Calculated properties

ordered Hf0.5Zr0.5S2 [#119] / PET-OMat-S (machine-learned potential) / elastic stiffness constant C44: 23.22 GPa
LuTiGe [#129] / revPBE / average DOS within approximately ±0.2 eV of the Fermi level: 0.833 states/eV per atom
wurtzite AlN, +0.5% uniaxial strain along [0001] / MEAM (force field) / energy relative to the unstrained structure: 0.194 meV per atom / σ (uniaxial, tension positive): 1.211 GPa
Ba3MgP2O [#123] / SevenNet-l3i5 (machine-learned potential) / elastic stiffness constant C44: 9.93 GPa / ν_VRH: 0.314 / polycrystalline P-wave velocity: 3.792 km/s / transverse acoustic velocity v_T in polycrystalline form: 1.975 km/s / Debye temperature from elastic constants: 205.8 K
BaSrHf2O6 [#65], -0.75% uniaxial strain along [100] / PBEsol / maximum distance from Ba to its first-shell neighbors: 3.126 angstrom / ⟨ε_⊥⟩: 0.135 %
Cs2PbGeBr6 [#225] / PBEsol / calculated density: 4.677 g cm⁻³ / average nearest-neighbour interatomic distance: 3.007 angstrom / a: 11.33 angstrom / average distance from the Br site to its 2 nearest neighbors: 2.833 angstrom
Fe6CoNi5 [#123], +2% biaxial strain in the (001) plane / MEAM (force field) / V/N: 11.7 Å3/atom
Mn5Si3-type Nb5Si3 / MACE-MPA-0 (machine-learned potential) / ΔH_f: -0.61 eV atom⁻¹ [expt.: Nb5Si3 (I4/mcm): formation enthalpy -485.3 kJ/mol (298 K)]
PdSe [P42/m] / PBEsol / a: 6.719 angstrom / unit-cell edge length c: 6.920 angstrom / calculated density: 7.885 g cm⁻³ / average nearest-neighbour interatomic distance: 2.435 angstrom / minimum Pd–neighbor distance d_min: 2.430 angstrom [expt.: a = 6.73, c = 6.91 Å (B34), density 7.8 g/cm³]
MnTe [P63/mmc], -2% uniaxial strain along [11-20] / PBEsol (remark: not the ground state) / largest atomic spin magnetic moment: 3.450 Bohr magnetons / energy relative to the unstrained structure: 1.597 meV per atom / σ (uniaxial, tension positive): -1.156 GPa [expt.: MnTe (P63/mmc): ordered moment 4.62 μB (for Mn, at 2 K, by neutron diffraction, on a single crystal)]
brookite TiO2 [#61], +2.4% biaxial strain in the (001) plane / PBEsol / calculated min. direct gap: 2.264 eV [expt.: unstrained TiO2 (brookite, Pbca): band gap 3.2 eV (approximate)]
ordered Ta0.5Nb0.5N [#25], at 1.5 GPa / PBEsol / a: 2.860 angstrom / b-axis lattice constant: 2.925 angstrom / unit-cell edge length c: 5.064 angstrom / calculated density: 11.83 g cm⁻³ / average nearest-neighbour interatomic distance: 2.204 angstrom / minimum first-shell distance around N: 2.196 angstrom